First-principles data

compound & space group & method & remark & average volume per atom [Å^3/atom] & measured \\
\hline
tetragonal CaMgAgAu$_4$ & I$\bar{4}$m2, #119 & PBEsol & - & 19 & - \\
RbKMg6Cd2P6 & Fmm2 & PET-MAD-S 1.6+D3(BJ) (machine-learned potential) & - & 24 & - \\
monoclinic SrSeO$_4$ & P2$_1$/c, #14 & PBEsol & - & 14 & volume 14.52 Å³/atom (diffraction) \\
ScPd5Zn4 & P4/mmm & r2SCAN & - & 15 & - \\
orthorhombic Ru$_2$In$_3$Pb & Fmmm, #69 & r2SCAN+SOC & - & 22 & - \\
monoclinic AgCu$_9$ & C2/m, #12 & PET-MAD-S 1.6 (machine-learned potential) & - & 12 & - \\
hexagonal Mg$_4$IrPtAl$_2$ & P$\bar{6}$m2, #187 & r2SCAN & - & 18 & - \\
tetragonal Fe$_2$PtPdNi$_2$ & P4/mmm, #123 & r2SCAN & - & 13 & - \\
tetragonal Mn$_2$Pd$_3$Cu & P4/mmm, #123 & PBEsol & not the ground state & 14 & - \\
trigonal Zr$_6$CO$_2$ & P$\bar{3}$1m, #162 & HSE06 & - & 16 & - \\
orthorhombic CsRbF$_4$ & Cmmm, #65 & HISS+SOC & - & 20 & - \\
monoclinic Zn$_2$Hg$_2$SSe$_3$ & Cm, #8 & Stillinger-Weber (force field) & - & 25 & - \\
monoclinic LaY$_2$In$_3$Se$_6$ & C2/m, #12 & optPBE-vdW & - & 30 & - \\
tetragonal AlBN$_2$ & P$\bar{4}$m2, #115 & PET-OMat-S (machine-learned potential) & - & 8 & - \\
NbNiB2 & Pnma & r2SCAN & - & 10 & - \\
monoclinic Co$_2$Pd$_5$AuNi$_6$ & C2, #5 & PET-OMat-S (machine-learned potential) & - & 13 & - \\
NbMo3Al4 & I4mm & PBEsol & - & 16 & - \\
AgCd2AlS4 & Ama2 & HSE06 & - & 24 & - \\
cubic Nb$_4$VMo$_3$Cr$_{16}$ & P$\bar{4}$3m, #215 & PET-OMat-S (machine-learned potential) & - & 13 & - \\
orthorhombic TiNb$_3$Co$_4$Cu$_2$ & Amm2, #38 & PBEsol & - & 13 & - \\
TiCo5Al4 & P4/mmm & PBEsol & - & 12 & - \\
zinc-blende HgSe & F$\bar{4}$3m, #216 & HSE06 & - & 30 & volume 27.98 Å³/atom (diffraction) \\
orthorhombic TiSiO$_4$ & Pmmm, #47 & PBEsol & - & 9 & - \\
triclinic Pt$_4$Cu$_5$Ge & P$\bar{1}$, #2 & r2SCAN & - & 13 & - \\